DFT results

DFT-PBEsol predicts that W2MoSi2 [P4/mbm] has an enthalpy of formation of -0.13 eV per atom. BEEF-vdW gives MnRu [Imma] a total magnetic moment per atom of 1.68 Bohr magnetons per atom. rev-vdW-DF2 predicts that hexagonal boron nitride ((0001)-plane biaxial strain: -4.5%) (remark: doubtful) has a directionally averaged hole effective mass (harmonic mean) of 0.924 mₑ. r2SCAN+D3(BJ) predicts that Cu2SnGeO6 [Pmm2] (-0.5% biaxial strain in the (001) plane) has a calculated band gap Eg of 0.00 eV. DFT-PBEsol predicts that Si₂C₃ [C2/m] (+1% axial strain in the [100] direction) has a V/N of 9.9 Å³/atom. SevenNet-0 (machine-learned potential) predicts that Ba₆Pt₅O₁₅ [R32] has a Hill-averaged shear modulus GH of 27.39 GPa, an E_VRH of 73.73 GPa, a second-order elastic constant C11 of 112.7 GPa, a second-order elastic constant C12 of 56.80 GPa, a second-order elastic constant C13 of 50.98 GPa and a second-order elastic constant C33 of 190.1 GPa. DFT (LDA) predicts that V [Im-3m] (+1.5% uniaxial strain along [111]) has a V/N of 12.6 Å³/atom. In experiments on unstrained V (Im-3m), the volume is 13.82 Å³/atom (diffraction). DFT-r2SCAN gives HP3-silicon disulfide (external pressure of 1.5 GPa) a V/N of 21.3 Å³/atom. Measurements on SiS2 (I-42d) at ambient pressure find a volume of 21.34 Å³/atom (diffraction). DFT-PBEsol gives UAu₂ [Cmmm] an enthalpy of formation of -0.24 eV per atom. DFT (LDA) predicts that NaSrSb [P6₃/mmc] (remark: without LO-TO splitting) has an ω_max(Γ) of 179 cm-1. SCAN gives TaCo₂Al₅ [I4/mmm] (external pressure of 6 GPa) a density of states within about 0.2 eV of the Fermi energy of 0.150 states/eV per atom. DFT-r2SCAN predicts that Ag6GeSO8 [I41/amd] (-0.5% biaxial strain in the (001) plane) has a calculated band gap Eg of 0.00 eV. TM gives AuCuIn2O2Se2 [P-4m2] a density of states within about 0.2 eV of the Fermi energy of 0.221 states/eV per atom. rev-vdW-DF2 predicts that KNbS₃ [Amm2] has a calculated band gap Eg of 0.00 eV. optB88-vdW+SOC gives CoNi₂Sn [P4/mmm] a density of states within about 0.2 eV of the Fermi energy of 0.935 states/eV per atom, a largest on-site spin moment of 0.728 Bohr magnetons and a magnitude of the largest atomic orbital magnetic moment of 0.058 Bohr magnetons. GW (G0W0@HSE06) predicts that chalcopyrite silver gallium sulfide ((100)-plane biaxial strain: -0.8%) has a calculated band gap Eg of 2.59 eV. In the lab, unstrained AgGaS2 (I-42d) shows a band gap of 2.7 eV (300 K, thermal gap).